Simulation summary

- monoclinic Cl7IRu (C2): r2SCAN+rVV10 volume 27.3 Å³ per atom
- tetragonal B2Fe2Th (I4/mmm): DFT-PBEsol volume 12.6 Å³ per atom
- orthorhombic chlorine trifluoride (Imm2): r2SCAN+rVV10 volume 15.8 Å³ per atom [observed: ClF3 (P21/c): volume 16.09 Å³/atom (diffraction)]
- triclinic Fe2O6SbV (P1): r2SCAN+U volume 11.2 Å³ per atom
- SrIF (P4/nmm): r2SCAN+rVV10 volume 26.4 Å³ per atom
- Ta2NiB2 (Immm): DFT (r2SCAN) volume 11.0 Å³ per atom
- CaFeO3 (R3): r2SCAN+U volume 11.8 Å³ per atom
- orthorhombic NiSc4Si5 (Pmmn): DFT-PBE volume 16.9 Å³ per atom
- Ta3C2 (Cmcm): DFT (r2SCAN) volume 12.4 Å³ per atom
- ThScAl (I4/mmm): DFT (r2SCAN) volume 26.0 Å³ per atom
- double perovskite Ba2MoO6Zn: DFT (r2SCAN) volume 13.3 Å³ per atom
- monoclinic Mn3Ni2O6 (C2): r2SCAN+U volume 10.6 Å³ per atom